First-principles data

When Ti8C5 (space group R-3m) is calculated with DFT (PBEsol), the atomic volume is 12.1 Å³/atom. When Li2TaNbO6 (space group R-3) (at 6 GPa) is calculated with DFT (PBEsol), the atomic volume is 10.2 Å³/atom. We ran SevenNet-l3i5 (machine-learned potential) on AuBe5-type Ni5Zr (space group F-43m) (+1.2% equibiaxial strain in (111)) and found that its atomic volume is 12.7 Å³/atom. We ran DFT (PBE) on Al2Ga3ScN6 (space group P3m1) (external pressure of 8 GPa) and found that its atomic volume is 11.3 Å³/atom. We ran DFT (PBE) on NiFe (space group R-3m) and found that its atomic volume is 11.3 Å³/atom. As measured, NiFe (P4/mmm) has a volume of 11.49 Å³/atom (diffraction). When ordered MgS0.5Se0.5 (space group R3m) is calculated with PBE+D3(BJ), the atomic volume is 24.6 Å³/atom. We ran SevenNet-0 (machine-learned potential) on Zr2CSn MAX phase (-1.5% equibiaxial strain in (0001)) and found that its atomic volume is 18.0 Å³/atom. When NbHfNO3 (space group P2_1) (-1% equibiaxial strain in (001)) is calculated with DFT (PBEsol), the atomic volume is 10.9 Å³/atom. When AuPt (space group Pm-3m) is calculated with rSCAN, the atomic volume is 16.6 Å³/atom. We ran DFT (r2SCAN) on Li5F3Cl2 (space group R-3m) (external pressure of 3 GPa) and found that its atomic volume is 10.7 Å³/atom. We ran r2SCAN+D3(BJ) on ReMo2WS8 (space group Pmm2) ([100] axis strained uniaxially by +1%) and found that its atomic volume is 17.9 Å³/atom. We ran PET-OMat-S (machine-learned potential) on BeCuPI (space group Pmm2) (external pressure of 1 GPa) and found that its atomic volume is 20.4 Å³/atom. When rock-salt lithium hydride is calculated with DFT (PBEsol), the atomic volume is 7.9 Å³/atom. As measured, it has a volume of 8.16 Å³/atom (diffraction). We ran optB88-vdW on Zr2TiHfO8 (space group P-42m) and found that its atomic volume is 11.0 Å³/atom. We ran DFT-LDA on AlGa5As6 (space group Pm) and found that its atomic volume is 22.2 Å³/atom. When α-germanium telluride (space group R3m) (-2.4% equibiaxial strain in (10-10)) is calculated with DFT (PBE), the atomic volume is 28.9 Å³/atom. When unstrained GeTe (Fm-3m) is measured, the volume is 27.27 Å³/atom (diffraction). When MnRbO2 (space group P1) is calculated with PBE+U, the atomic volume is 18.1 Å³/atom. When 10H-silicon carbide (space group P3m1) (external pressure of 5 GPa) is calculated with PET-MAD-S 1.6 (machine-learned potential), the atomic volume is 10.1 Å³/atom. In experiments on SiC (P3m1) at ambient pressure, the volume is 10.34 Å³/atom (diffraction). We ran DFT (PBE) on Zr2PbBaO6 (space group P4/mmm) and found that its atomic volume is 14.9 Å³/atom. When HgAsNI2 (space group Amm2) (at 6 GPa) is calculated with rev-vdW-DF2, the atomic volume is 25.2 Å³/atom. We ran DFT (PBE) on Ti2Si3C5 (space group R3m) (+3% equibiaxial strain in (0001)) and found that its atomic volume is 12.1 Å³/atom. When Ni2Mo3Si10 (space group I4/mmm) is calculated with LAK, the atomic volume is 14.6 Å³/atom. We ran DFT (r2SCAN) on In2PN (space group R3m) and found that its atomic volume is 20.4 Å³/atom. When Ga2AsCl (space group Pmn2_1) (+1% equibiaxial strain in (001)) is calculated with DFT (PBEsol), the atomic volume is 26.3 Å³/atom. We ran DFT (PBE) on NiPdPtFe (space group Pmmm) (+2.4% equibiaxial strain in (010)) and found that its atomic volume is 13.9 Å³/atom. When GeAs2S2Te2 (space group Imm2) (external pressure of 1 GPa) is calculated with DFT-LDA, the atomic volume is 23.0 Å³/atom. When Co (space group Fm-3m) is calculated with AM05, the atomic volume is 10.3 Å³/atom. Experiment gives it a volume of 11.13 Å³/atom (diffraction). We ran DFT (PBE) on rock-salt LaS (space group Fm-3m) and found that its atomic volume is 25.6 Å³/atom. In experiments on it, the volume is 24.24 Å³/atom (diffraction). When Si5C3 (space group P-43m) (+3% equibiaxial strain in (001)) is calculated with PET-OMat-S (machine-learned potential), the atomic volume is 13.2 Å³/atom. We ran DFT (PBE) on HfCuN2 (space group P3m1) and found that its atomic volume is 11.9 Å³/atom. When Sn2In2Au (space group Aea2) (+3% equibiaxial strain in (001)) is calculated with DFT (PBEsol), the atomic volume is 24.4 Å³/atom. We ran PET-OMAD-S+D3(BJ) (machine-learned potential) on AlBNAs (space group P-6m2) (at 1.5 GPa) and found that its atomic volume is 14.1 Å³/atom.